According to HSE06 hybrid DFT, Sr2MgSe3 (Immm) has a calculated Eg (direct) of 3.018 eV.
At the PET-OMAD-S (machine-learned potential) level, KHgTlCl6 (P312) (remark: without LO-TO splitting) shows a highest phonon wavenumber at q = 0 (without LO–TO splitting) of 240 cm^-1.
At the DFT (PBEsol) level, Zn4S2SeTe (P3m1) shows an atomic volume of 22.1 Å³ per atom.
According to DSH+SOC, γ-tellurium dioxide (uniaxially strained by -1% along [001]) has a calculated Eg (direct) of 5.366 eV and a median ħω of optical transitions of 8.822 eV. As measured, unstrained TeO2 (alpha-TeO2 (paratellurite), P41212) has a smallest direct gap of 3.79 eV (powder, diffuse reflectance spectroscopy).
At the PET-OMat-S (machine-learned potential) level, Zr10CrW (P-1) shows an atomic volume of 21.6 Å³ per atom.
According to GW (G0W0 from HSE06), digallium pentatelluride (Ga2Te5) (I4/m) has a calculated Eg (direct) of 1.954 eV. Experiment gives Ga2Te5 (I4/m) a smallest direct gap of 1.36 eV (film, optical absorption corrected for scattering).
According to rev-vdW-DF2, Zr3PtS6Se2 (C2/m) has a formation energy from the elements of -1.26 eV/atom.
According to PET-OMat-S+D3(BJ) (machine-learned potential), MgAgGaSe3 (Cm) has an incompressibility of 53 GPa.
According to DFT (PBEsol), Mn8Co10NiPd (I4/mmm) (+1.2% biaxial strain in the (001) plane) has an electronic DOS in a window of about ±0.4 eV centered on the Fermi energy of 1.155 states/eV per atom, a near-EF spin polarization of 24.07 %, a largest single-site spin moment (m_max) of 2.720 Bohr magnetons, an elastic strain energy of 2.506 meV atom⁻¹ and a half-trace of the in-plane stress tensor (compression negative) of 3.029 GPa.
At the DFT (PBEsol) level, Cs2GeCl3Br (I4mm) shows a calculated Eg (direct) of 1.424 eV.
At the MACE-MPA-0 (machine-learned potential) level, VRe2 (Fd-3m) (remark: without LO-TO splitting) shows a highest phonon wavenumber at q = 0 (without LO–TO splitting) of 277 cm^-1.
According to r2SCAN meta-GGA, Sr4Au2O (P21/m) (lattice fixed to that of Ba4Au2O) has a calculated band gap of 0.00 eV.
At the HSE06 hybrid DFT level, YbH4As2 (I41/amd) (remark: 4f levels left out) shows a calculated band gap of 2.72 eV.
At the SevenNet-0 (machine-learned potential) level, NaAgF2 (Pmma) shows a modulus of rigidity (Hill average) of 11.81 GPa, a polycrystalline Young's modulus (Hill) of 32.45 GPa, a νH of 0.374, an isotropic aggregate VP of 3.517 km/s, a speed of sound (shear waves, polycrystal) of 1.579 km/s and an elastic Debye temperature θD of 216.0 K.
At the r2SCAN meta-GGA level, indium β-alumina (InAl11O17) ((10-10) plane strained biaxially by -1%) shows a static dielectric constant κ of 13.6.
At the SevenNet-0 (machine-learned potential) level, W4AuGeC2 (P-6m2) (remark: without LO-TO splitting) shows a highest phonon wavenumber at q = 0 (without LO–TO splitting) of 581 cm^-1.
According to BEEF-vdW, PdCo3Ni3 (R3m) has a net magnetic moment μ of 1.03 μB/atom.
According to RS-DDH, CuNbO3 (C2/m) has a calculated band gap of 2.26 eV. Experiment gives it a band gap of 2.0 eV (approximate value).
At the r2SCAN meta-GGA level, Co2Ni2In2BiSb (Pm) shows a formation energy from the elements of 0.06 eV/atom.
According to DFT (PBEsol), Al5N3PAs (C2221) has an atomic volume of 14.1 Å³ per atom.
At the HSE06 hybrid DFT level, LaY2In3Se6 (C2/m) (C2/m ordered phase, 56% dissimilar pairs) shows a formation energy from the elements of -1.50 eV/atom.
According to mBEEF, VAu (P21/m) (remark: doubtful) has an electronic DOS in a window of about ±0.2 eV centered on the Fermi energy of 0.743 states/eV per atom and a ⟨vF⟩ of 3.300 10⁵ m/s.
At the HSE06 hybrid DFT level, Zn3Hg5S8 (Pm) (on the lattice of Zn3Cd5S8) shows a ⟨dNN⟩ of 2.425 Å and a mean distance between the mercury site and the 4 closest atoms of 2.544 Å.
According to vdW-DF2, Mg7Tl (P-6m2) has an atomic volume of 23.9 Å³ per atom.
At the WC level, MgCu2SiSSe3 (Cm) ((001) plane strained biaxially by +1.6%) shows a calculated Eg (direct) of 0.857 eV.
At the DFT (PBEsol) level, UCuAs2 (P4/nmm) ((001) plane strained biaxially by +1.5%) shows an electronic DOS in a window of about ±0.2 eV centered on the Fermi energy of 1.676 states/eV per atom, a near-EF spin polarization of 80.70 %, an elastic strain energy of 3.726 meV atom⁻¹ and a half-trace of the in-plane stress tensor (compression negative) of 2.384 GPa.
According to PBEsol+SOC, In2CuMnS4 (Amm2) has a net magnetic moment μ of 0.52 μB/atom.
At the r2SCAN meta-GGA level, Ta2Ru5Co (P4/mmm) (-1.5% biaxial strain in the (100) plane) shows a lattice parameter c of 7.526 Å, a theoretical density of 13.77 g cm⁻³, a ⟨dNN⟩ of 2.652 Å, a d_min(Ru–first shell) of 2.632 Å, a maximum distance from Ru to its first-shell neighbors of 2.754 Å and an out-of-plane strain normal to (100) of 1.843 %.
According to DD-r2SCANH, C6H2Cl2O4 (P21/c) has a calculated band gap of 3.39 eV.
According to DFT-LDA, Mn3GeSn2 (P6/mmm) (spins alternating (0001) planes) has an electronic DOS in a window of about ±0.4 eV centered on the Fermi energy of 0.871 states/eV per atom and a largest single-site spin moment (m_max) of 2.346 Bohr magnetons.
According to r2SCAN meta-GGA, CaPb2 (R-3m) has an elastic constant C13 of 21.48 GPa, an elastic constant C33 of 61.66 GPa, an elastic constant C44 of 25.00 GPa, a νH of 0.238, an isotropic aggregate VP of 2.886 km/s and a speed of sound (shear waves, polycrystal) of 1.692 km/s.
According to r2SCAN+D3(BJ), C10H4Br4N2 (Cc) (at a pressure of 4 GPa) has a calculated band gap of 3.13 eV.